1T-silicon ditelluride (space group P-3m1), -2.4% uniaxial strain along [1-100] | r2SCAN+D4 | mean atomic volume: 28 Å^3/atom
Ga3N2As (space group R3), at 4.5 GPa | DFT-PBEsol | mean atomic volume: 14 Å^3/atom
P-Ti3AlC | DFT-PBEsol | mean atomic volume: 14 Å^3/atom
RbGeCl3 (rubidium germanium chloride) (space group Amm2) | PET-MAD-S 1.6 (machine-learned potential) | mean atomic volume: 29 Å^3/atom [observed: RbGeCl3 (P21/m): volume 30.86 Å³/atom (diffraction)]
Mo8Cr (space group I4/mmm), +1% biaxial strain in the (001) plane | DFT-r2SCAN | mean atomic volume: 15 Å^3/atom
Ti2SiC MAX phase | DFT-r2SCAN | mean atomic volume: 13 Å^3/atom
Pb3SnSe3Te (space group Amm2), -2% biaxial strain in the (001) plane | PET-MAD-S 1.6 (machine-learned potential) | mean atomic volume: 30 Å^3/atom
ScP (space group P63/mmc), started as wurtzite | DFT-r2SCAN | mean atomic volume: 23 Å^3/atom [observed: ScP (Fm-3m): volume 18.74 Å³/atom (diffraction)]